| Crystal | Symmetry | Case | Theory | Remark | Result | experiment |
|---|---|---|---|---|---|---|
| intermetallic Ca2Au3InAl4 | P-4m2 | - | HSE03 | - | DOS near EF (about ±0.4 eV) 0.350 states/eV per atom | - |
| lithium peroxide (LiO) | Pnma | (001)-oriented surface, thickness t = 6.2 Å | HISS | - | ionization potential (IP) 5.60 eV | - |
| molybdenum iridium silicide (MoIrSi) | Pnma | Al-on-Si substitution (Al_Si), substituted fraction x = 1/8 | OFR2 | - | DOS near EF (about ±0.4 eV) 0.683 states/eV per atom | - |
| intermetallic PdGa | P213 | - | PET-OMat-S (machine-learned potential) | - | atomic volume 15.3 A^3/atom | volume 14.68 Å³/atom (295 K, diffraction) |
| intermetallic V2MoRu3 | P4/mmm | neutral Ru vacancy defect (Va_Ru) (14-fold site), supercell size: 24 atoms | r2SCAN | - | DOS near EF (about ±0.4 eV) 0.898 states/eV per atom | - |
| barium gallium aluminum sulfide (BaGaAlS4) | P4/nbm | - | PET-OMAD-S+D3(BJ) (machine-learned potential) | - | second-order elastic constant C44 16.67 GPa; VRH Poisson's ratio 0.278; polycrystalline longitudinal sound velocity 4.168 km s⁻¹; transverse elastic wave velocity in the polycrystal 2.312 km s⁻¹; Debye temperature derived from elastic moduli 266.5 K | - |
| GeSi5 | P2/c | (001) surface, 4.1 Å film, hydrogen-capped | SG4 | - | conduction band minimum below the vacuum level 2.96 eV | - |
| (11-20) Sc2PBi surface | R3m | thickness t = 7.4 Å | r2SCAN | - | calculated E_gap 0.00 eV | - |
| intermetallic Zr3ZnIn2 | P4/mmm | neutral O in an interstitial position (O_i), 24-atom supercell, referenced to the pure elements | r2SCAN | - | E_f -3.61 eV | - |
| molybdenum diphosphide (MoP2) | Cmc21 | (100)-oriented surface, thickness t = 7.8 Å | HSE06 | doubtful: it includes the strain energy of another functional's geometry | E_surf 2.62 J/m² | - |
| barium strontium iron selenide (BaSrFe4Se8) | P4/m | - | HSE06 | not the ground state | total magnetic moment per atom 0.86 μ_B/atom | - |
| indium gallium aluminum antimonide (In4GaAl3Sb8) | R3m | Si-on-In substitution (Si_In) (site 1 of 2), substituted fraction x = 1/8 | r2SCAN | doubtful | substitution energy 1.53 eV | - |
| lanthanum gold copper silicide (La2AuCu4Si3) | C222 | Sb-on-Si substitution (Sb_Si) (4-fold site), substituted fraction x = 1/9 | vdW-DF3-opt2 | - | DOS near EF (about ±0.4 eV) 0.428 states/eV per atom | - |
| MgNi2In | P63/mmc | (10-10) surface, 3.7 Å film | PBEsol | - | DOS near EF (about ±0.2 eV) 0.852 states/eV per atom | - |
| intermetallic Co3Cu | P4/mmm | neutral Co vacancy defect (Vac_Co) (next to 8 Co and 4 Cu), supercell size: 32 atoms | PBEsol | - | average outward movement of the atoms coordinating the defect site -0.020 Å; maximum change in position of a host atom 0.026 Å | - |
| (110) intermetallic MgYCu2 surface | Fm-3m | thickness t = 4.6 Å | r2SCAN+D3(BJ)+SOC | - | calculated E_gap 0.00 eV | - |
| intermetallic Zr2TiZn3 | P4/mmm | - | vdW-DF3-opt1 | doubtful: it includes the strain energy of another functional's geometry | ΔEf -0.28 eV per atom | - |
| calcium magnesium phosphide (CaMg5P4) | P-3m1 | (11-20)-oriented surface, thickness t = 4.2 Å | HSE12s | - | calculated direct band gap 2.006 eV | - |
| Mg2TiAu3 | P4/mmm | (110) surface, 6.7 Å film | HSE06 | doubtful: it includes the strain energy of another functional's geometry | E_surf 1.05 J/m² | - |
| intermetallic Ca2Au4AgAl3 | C222 | - | vdW-DF2 | - | DOS near EF (about ±0.4 eV) 0.424 states/eV per atom | - |
| intermetallic Pt2NiZn | I4/mmm | Au-on-Pt substitution (Au_Pt), substituted fraction x = 1/16 | MACE-MPA-0 (machine-learned potential) | - | substitution energy 0.45 eV | - |
| intermetallic Ti2Pt3Cu3 | R32 | - | PET-OMat-S (machine-learned potential) | - | second-order elastic constant C44 57.95 GPa; VRH Poisson's ratio 0.355; polycrystalline longitudinal sound velocity 4.318 km s⁻¹; transverse elastic wave velocity in the polycrystal 2.049 km s⁻¹; Debye temperature derived from elastic moduli 281.1 K | - |
| (110) intermetallic CrFeCoGa surface | F-43m | thickness t = 4.0 Å | vdW-DF | doubtful | DOS near EF (about ±0.2 eV) 1.203 states/eV per atom; maximum site-projected spin moment 0.981 μ_B | - |
| lanthanum lutetium scandium oxide (La2LuScO6) | P3m1 | (11-20)-oriented surface, thickness t = 5.6 Å | sX-LDA | - | ionization potential (IP) 5.00 eV | - |
| yttrium nickel aluminum germanide (YNiAl4Ge2) | R-3m | (11-20)-oriented surface, thickness t = 6.1 Å | PBEsol | - | DOS near EF (about ±0.2 eV) 0.431 states/eV per atom | - |
| intermetallic Rh2In2Sn | P-3m1 | - | r2SCAN+SOC | - | DOS near EF (about ±0.2 eV) 0.415 states/eV per atom | - |
| BaTa2As2O11 | R-3m | - | r2SCAN+D3(BJ) | - | ΔEf -2.45 eV per atom | - |
| cobalt gallium germanide (Co4Ga3Ge) | P4/mmm | (110)-oriented surface, thickness t = 8.0 Å | r2SCAN | - | DOS near EF (about ±0.2 eV) 0.461 states/eV per atom; spin polarisation of the electronic states near the Fermi level -6.01 %; maximum site-projected spin moment 1.183 μ_B | - |
| (110) intermetallic Mg3TaPd4 surface | P4/mmm | thickness t = 6.2 Å | PBEsol | - | DOS near EF (about ±0.2 eV) 0.502 states/eV per atom | - |
| strontium yttrium lutetium fluoride (SrYLuF8) | C2 | - | HSE06 | - | mass density 5.757 g/cm3; avg. NN distance rNN 2.271 Å; lattice constant a 6.884 Å; lattice constant b 10.23 Å; lattice constant c 4.206 Å; lattice parameter β (conventional cell) 101.2 degrees | - |
| Nb6AlSi2C3 | Cmcm | - | WC | doubtful: it includes the strain energy of another functional's geometry | alloy formation enthalpy from the P63/mmc parent compounds Nb2AlC and Nb2SiC 11.26 meV atom⁻¹ | - |
| SbAs3Te6 | P21/m | Pb-on-As substitution (Pb_As) (site 1 of 3), substituted fraction x = 1/12 | rVV10 | - | substitution energy -0.12 eV | - |